According to r2SCAN, KZrPO5 (space group No. 15) has a static k value of 22. At the r2SCAN+SOC level, Sn4STe3 (space group R-3m) (+2% uniaxial strain along [11-20]) shows a volume of 30 Å3/atom. According to QSGW, TlPF6 (space group No. 166) has a theoretical direct gap Eg,dir of 11.03 eV. According to r2SCAN, Sr2CaS3 (space group No. 164) has a ΔEf of -2.5 eV per atom. According to PBEsol, In2Al2As3Sb (space group No. 160) has a volume of 27 Å3/atom. At the MACE-MPA-0 (machine-learned potential) level, BaSrPd2Ga2 (space group No. 164) shows an isotropic shear modulus μ (Hill approximation) of 14.64 GPa, a Young's modulus (Voigt–Reuss–Hill average) of 39.64 GPa, an elastic stiffness constant C11 of 77.41 GPa, an elastic stiffness constant C12 of 55.26 GPa, an elastic stiffness constant C13 of 31.53 GPa and an elastic stiffness constant C33 of 46.38 GPa. At the MACE-MPA-0 (machine-learned potential) level, YInS2 (space group No. 166) shows an elastic stiffness constant C44 of 15.65 GPa, a ν_VRH of 0.243, a polycrystalline longitudinal sound velocity of 3.900 km/s, a transverse sound velocity vt of the polycrystalline aggregate of 2.273 km/s and an elastic-constant Debye temperature TD of 252.2 K. According to PBEsol, Ba2AuP (space group No. 225) (remark: doubtful) has a static k value of 39. According to HSE06, Nb5Si (space group Cmmm) (on the lattice of Nb5Ga) has a theoretical bandgap energy of 0.0 eV. According to PBEsol+DMFT, Ta2Nb2Fe (space group No. 139) has a largest long-lived d-shell local moment in the paramagnetic state of 0.558 μ_B, a largest instantaneous d-shell moment m_inst of 1.843 μ_B and a quasiparticle mass enhancement of 1.404. At the PBEsol level, Pb2Zn2SeSTe2 (space group No. 6) shows an electron band mass of 0.17 m0. According to PBEsol, Ag2CuAl3 (space group No. 6) has an electron-phonon resistivity at 300 K of 11 μΩ·cm. At the PBEsol level, ScSbCr2O6 (space group No. 146) (remark: not the ground state) shows a volume of 11 Å3/atom. According to PBEsol, Y2C3N6 (space group No. 12) ((001) in-plane biaxial strain of -4.5%) has a lowest optical-branch frequency at the BZ center (negative for an imaginary mode) of 118.1 1/cm. According to r2SCAN, Sr2CaMgZn2N4 (space group No. 38) (remark: doubtful: the cell and its end members may not have kept one structure) has a mixing enthalpy with respect to I4mm SrCaZnN2 and I4mm SrMgZnN2 of 4.660 meV atom⁻¹. At the PBEsol level, Ge2BiSbSe5 (space group No. 8) shows a lowest optical-branch frequency at the BZ center (negative for an imaginary mode) of -45.06 1/cm. According to PET-OMAD-S (machine-learned potential), AgTaCl6 (space group No. 148) (remark: without LO-TO splitting) has a top zone-centre optical mode of 366 1/cm. At the HSE06 level, AlCuN (space group P4/nmm) (at 12 GPa) (remark: without LO-TO splitting) shows a top zone-centre optical mode of 706 1/cm. According to vdW-DF3-opt2, Mg2Be4S3Se3 (space group No. 156) has a theoretical bandgap energy of 3.0 eV. At the LAK level, ZrV3B4 (space group No. 25) (in the unit cell of ZrTa3B4) shows a density of states within about 0.2 eV of the Fermi energy of 0.403 states/eV per atom. At the HSE06 level, HfWGa (space group No. 74) shows a volume of 17 Å3/atom. Experimentally, Ag2Te (orthorhombic) has a formation enthalpy of -36 kJ/mol (298 K). At the PBEsol level, Ag2Te (space group No. 19) shows a ΔEf of 0.0 eV per atom. According to r2SCAN, Y2IrSi (space group No. 38) (ε_[001] = +2%, uniaxial) has a volume of 22 Å3/atom. At the HSE06 level, BiSbV2O8 (space group No. 3) shows a theoretical bandgap energy of 3.6 eV. According to HSE06, TiHfV2N4 (space group No. 156) has a density of states within about 0.2 eV of the Fermi energy of 0.325 states/eV per atom. At the PET-OMAD-S (machine-learned potential) level, MgBeGe2As4 (space group No. 82) shows an elastic stiffness constant C44 of 39.93 GPa, an ω_max(Γ) of the simulation cell of 486.0 1/cm, a ν_VRH of 0.286, a polycrystalline longitudinal sound velocity of 4.769 km/s, a transverse sound velocity vt of the polycrystalline aggregate of 2.612 km/s and an elastic-constant Debye temperature TD of 309.2 K. In experiments on ZnAs2 (P21/c), the volume is 23.29 Å³/atom (diffraction). At the optPBE-vdW level, ZnAs2 (space group No. 164) shows a volume of 21 Å3/atom. According to PBEsol, Rb2AuCl (space group No. 63) (+2.4% axial strain along [010] at fixed cross-section) (remark: without LO-TO splitting) has a top zone-centre optical mode of 135 1/cm. According to r2SCAN+D3(BJ)+SOC, AgCNS (space group No. 58) ((001) in-plane biaxial strain of -1.5%) has an energy difference ΔE with respect to the unstrained lattice of 1.034 meV atom⁻¹ and an average in-plane stress (tensile positive) of -0.559 GPa. According to LDA, CaMgZnAl (space group F-43m) has a density of states within about 0.2 eV of the Fermi energy of 0.300 states/eV per atom, an avg. Fermi velocity vF of 9.173 10⁵ m/s, an isotropic shear modulus μ (Hill approximation) of 32.73 GPa, a Young's modulus (Voigt–Reuss–Hill average) of 80.80 GPa, an elastic stiffness constant C11 of 72.38 GPa and an elastic stiffness constant C12 of 39.89 GPa. According to HSE06, GeSi2 (space group No. 74) (biaxially strained by -3% in the (001) plane, cell otherwise fixed) has a theoretical bandgap energy of 0.8 eV. At the PBEsol level, MnPb (space group No. 198) shows a net magnetization of 1.5 μB per atom.